Task: estimate the HSE06+D3(BJ)-ATM result for NaCa2LaTi4O12 (P-42m) (+1.6% biaxial strain in the (100) plane).
Answer: calculated E_gap 3.30 eV

Task: estimate the DFT (PBEsol) result for Pb3SnSe4 (P4/mmm) (+2.4% uniaxial strain along [110]).
Answer: calculated E_gap 0.00 eV

Q: What does PBE0 give for AlGaN2 (P3m1)?
A: The calculated E_gap is 4.72 eV.

Task: estimate the r²SCAN+D3(BJ) result for Ga2SiO5 (Pnnm).
Answer: calculated E_gap 3.83 eV

Q: What does GLLB-SC give for a two-dimensional crystal of BiSbGa2Te6 (+6% biaxial strain in its plane)?
A: The calculated E_gap is 0.86 eV.

Q: What does DFT-LDA give for LaPTe3 (P21/m)?
A: The calculated E_gap is 0.00 eV.

Experimentally, unstrained MgSiN2 (wurtzite-type superstructure, orthorhombic, Pna21) has a band gap of 5.6 eV (powder, X-ray absorption and emission spectroscopy).
Task: estimate the HSE06@PBE result for beta-NaFeO2-type MgSiN2 (+3% biaxial strain in the (010) plane, other dimensions held).
Answer: calculated E_gap 4.93 eV

Task: estimate the r2SCAN meta-GGA result for SrCaGaTaO6 (I-4).
Answer: calculated E_gap 4.72 eV

Task: estimate the HSE06+D3(BJ)-ATM result for a two-dimensional crystal of InS.
Answer: calculated E_gap 2.85 eV

Q: What does HSE06 hybrid DFT give for GeSb2Te4 (I-4m2)?
A: The calculated E_gap is 0.00 eV.

Task: estimate the PBE0@PBE result for MoSeTe (R3m) (+3% shear strain between [1-100] and [0001]).
Answer: calculated E_gap 1.57 eV

Task: estimate the r2SCAN meta-GGA result for SnGePbSiO8 (Imm2).
Answer: calculated E_gap 1.21 eV